DFT results

Calculations on BeF2 (I4/mcm) with r²SCAN+rVV10 yield a theoretical Eg of 9.33 eV.
With r²SCAN+rVV10, we obtain for RbNaPbSe2 (rubidium sodium lead selenide) (#119) a magnetic moment of 0.00 Bohr magnetons per atom.
Calculations on Cs4NiO5 (cesium nickel oxide) (#12) with the learned potential PET-OMATPES, at its own relaxed structure and not DFT's yield a volume of the structure optimised with an ML potential alone of 25.28 Å³/atom, an E_form (relaxed and evaluated with an ML potential) of -1.171 eV/atom and a ML-potential energy above competing phases at the potential's own optimised structure of 46 meV/atom.
In the lab, Na6Sn2Se7 (C2/c) shows a volume of 28.09 Å³/atom (diffraction). With r²SCAN+rVV10, we obtain for Na6Sn2Se7 (sodium tin selenide) (#15) a cell volume per atom of 27.4 Å³/atom.
Calculations on Sr2Pb3F10 (strontium lead fluoride) (#166) with HSE06 hybrid DFT yield a theoretical Eg of 5.96 eV.
Calculations on Rb2CoBr4 (rubidium cobalt bromide) (#11) with r²SCAN+U yield a density of 3.62 g/cm3 and an E_compound − E_competing phases of -14 meV/atom.
Calculations on Nb3N2 (niobium nitride) (#167) with r2SCAN meta-GGA yield an E_form of -1.13 eV/atom.
Calculations on the Zr-Ti-Co compound ZrTiCo2 (#225) with r2SCAN meta-GGA yield a bulk elastic modulus of 144 GPa.
Calculations on BeMn4Se5 (beryllium manganese selenide) (#82) with HSE06 hybrid DFT yield a theoretical direct gap Eg^dir of 3.14 eV.
Calculations on Co3O3(OH) (#6) with r²SCAN+U yield a density of 5.35 g/cm3 and an E_compound − E_competing phases of 141 meV/atom.
Calculations on LiCrMo2O8 (lithium chromium molybdenum oxide) (#1) with r²SCAN+U yield a cell volume per atom of 10.7 Å³/atom.
Calculations on MgFeP8 (magnesium iron phosphide) (#2) with r²SCAN+rVV10 yield a theoretical direct gap Eg^dir of 1.00 eV.
Calculations on PbCu2S2 (lead copper sulfide) (#164) with r²SCAN+rVV10 yield an E_form of -0.35 eV/atom.
Calculations on Sc2FeRh4SiB2 (#127) with r2SCAN meta-GGA (remark: the magnetic order is undecided) yield a max. atomic moment of 0.57 μ_B, a net magnetization of 0.02 T, an absolute DOS spin polarization at EF of 4 % and an energy of the lowest non-ferromagnetic order relative to the ferromagnetic state of 2 meV per magnetic atom.
Calculations on Fe4SiO5(PO4)F (C2) with r²SCAN+U yield a magnetic moment of 0.00 Bohr magnetons per atom.
With r2SCAN meta-GGA, we obtain for the Li-Pt-Cu compound LiPt2Cu (#194) an E_form of -0.39 eV/atom.
With r2SCAN meta-GGA, we obtain for (TeOCl2)(Br2) (P1) an E_form of -0.48 eV/atom.
With r2SCAN meta-GGA, we obtain for the Mo-Fe-Co-Ga compound MoFeCo4Ga2 (#166) an E_form of -0.17 eV/atom.
With r2SCAN meta-GGA, we obtain for LaRe2Ru2Si2 (lanthanum rhenium ruthenium silicide) (#65) (spin polarization neglected) a theoretical Eg of 0.00 eV.
Calculations on Na3GdO3 (sodium gadolinium oxide) (#221) with HSE06 hybrid DFT yield a cell volume per atom of 14.8 Å³/atom.
With r2SCAN meta-GGA, we obtain for the Ca-In compound Ca2In3 (#127) a cell volume per atom of 28.9 Å³/atom.
With r²SCAN, on the structure from r²SCAN, of the electrons alone, we obtain for caesium hexafluorozirconate (#164) an index of refraction computed with r²SCAN of 1.501 and a r²SCAN-calculated refractive index anisotropy Δn of 0.025.
With rev-vdW-DF2, we obtain for CaBi2Se4 (calcium bismuth selenide) (#166) a density of 6.49 g/cm3 and an E_compound − E_competing phases of 19 meV/atom.
With r2SCAN meta-GGA, we obtain for LiMn2S3 (lithium manganese sulfide) (#36) a density of 2.85 g/cm3, an energy of cohesion of 3.87 eV/atom and a total density of states (TDOS) at EF of 0.463 per eV per atom.
Calculations on Hg2TeI (#15) with r²SCAN+rVV10 yield a magnetic moment of 0.00 Bohr magnetons per atom.
Calculations on the Rb-Ba-Ga-Bi compound RbBaGaBi2 (#36) with r2SCAN meta-GGA yield a theoretical Eg of 0.00 eV.
With r2SCAN meta-GGA, we obtain for LiCaYF6 (lithium calcium yttrium fluoride) (#147) an E_form of -4.10 eV/atom.
With r²SCAN+rVV10, we obtain for K2AgVS4 (potassium silver vanadium sulfide) (#70) (spin polarization neglected) a density of 2.99 g/cm3 and an energy of cohesion of 3.89 eV/atom.
Calculations on Na3Mn2S4 (sodium manganese sulfide) (#5) with r2SCAN meta-GGA yield a max. atomic moment of 3.93 μ_B, a net magnetization of 0.00 T, an absolute DOS spin polarization at EF of 0.0 % and an energy of the lowest non-ferromagnetic order relative to the ferromagnetic state of -129 meV per magnetic atom.
With r²SCAN+rVV10, we obtain for LiAl(CO3)2 (C2/c) a bulk elastic modulus of 85 GPa.
With r²SCAN+rVV10, we obtain for Mg3SiTe (#129) a cell volume per atom of 25.5 Å³/atom.
Calculations on RbCoO2 (Ima2) with r²SCAN+U yield a cell volume per atom of 16.7 Å³/atom.